Computed values

When VTaC2(110) (P4/mmm) (10.8 Å film) is calculated with DFT (PBE), the work function Φ is 3.9 eV.
When a bismuth-for-tellurium substitution in NbMoSe2Te2 (P-6m2) (1 in 8) is calculated with SevenNet-l3i5 (machine-learned potential) (remark: doubtful: it includes the strain energy of another functional's geometry), the substitution energy E_sub is 0.8 eV.
We ran r2SCAN+D3(BJ) on a sheet of Pt4SSe7 (Pm) (2 layers) and found that its calculated Eg is 0.7 eV.
Experimentally, bulk ZnSe0.5Te0.5 (alloy, F-43m) has a band gap of 2.12 eV. When Zn2SeTe(11-20) (P3m1) (6.3 Å film) is calculated with GLLB-SC, the calculated Eg is 3.5 eV.
When HfZr5N6O3 (Cm) is calculated with MACE-MPA-0+D3(BJ) (machine-learned potential), the shear sound speed (polycrystalline) is 3.271 km/s and the Debye temperature (elastic) is 475.4 K.
In the lab, undoped Ga2Se3 (β, Cc) shows a band gap of 1.96 eV (300 K, indirect, electroabsorption). When a neutral vacancy on the selenium sublattice (site 3 of 3) in monoclinic gallium sesquiselenide (30-atom cell) is calculated with MS2, the calculated width of the largest electronic gap close to EF is 1.653 eV and the calculated energy of the lowest unoccupied state relative to the highest occupied state is 1.653 eV.
When Fe2Co(100) (Fmmm) (7.0 Å film) is calculated with DFT (PBEsol), the electronic density of states near the Fermi level (within about 0.2 eV) is 1.003 states/eV per atom, the spin polarization P close to the Fermi level is -65.11 % and the maximum site-projected spin moment is 2.914 μB.
Experiment gives unstrained CuCrS2 (R3m) an ordered moment of 2.37 μB (for Cr, by neutron diffraction). When CuCrS2 (copper chromium disulfide) (R3m) (under +3% of biaxial strain in the (0001) plane) is calculated with WC, the maximum site-projected spin moment is 2.693 μB.
Measurements on AgTaS3 (Cmcm) find a = 3.376, b = 14.061, c = 7.749 Å (diffraction, on the paper's own axes). When AgTaS3 (Cmcm) is calculated with DFT (PBE), the cell parameter a is 3.393 Å, the unit-cell edge length b is 14.32 Å and the unit-cell edge length c is 7.778 Å.
When a titanium-for-chromium substitution in A15 trichromium silicide (1 in 24) is calculated with DFT (LDA) (remark: doubtful: it includes the strain energy of another functional's geometry), the substitution energy E_sub is -0.3 eV.
When a neutral Pt vacancy in 1T-PtSe2 (P-3m1) (under -2% of biaxial strain in the (0001) plane, 27-atom cell) is calculated with DFT (PBE), the electronic density of states near the Fermi level (within about 0.4 eV) is 0.290 states/eV per atom.
We ran hybrid DFT (HSE06) on LaCeO2Te(100) (I4mm) (4.1 Å film) and found that its net spin moment is 0.2 μB per atom.
When a (001) film of ScN (scandium(III) nitride) (about 9 Å thick, with Al for the outermost Sc) is calculated with DFT (LDA), the CBM depth below vacuum is 5.2 eV.
We ran DFT (r2SCAN) on ScNbC2(11-20) (R-3m) (9.6 Å film) and found that its D(EF) is 0.135 states/eV per atom.
When a lead-for-indium substitution (site 4 of 4) in In2GaN3 (P3m1) (1 in 12) is calculated with DFT (PBE), the calculated energy of the lowest unoccupied state relative to the highest occupied state is 0.000 eV.
We ran DFT (r2SCAN) on a nitrogen-for-carbon substitution (site 2 of 6) in ZrSiC2 (P3m1) (1 in 24) and found that its substitution energy E_sub is -0.8 eV.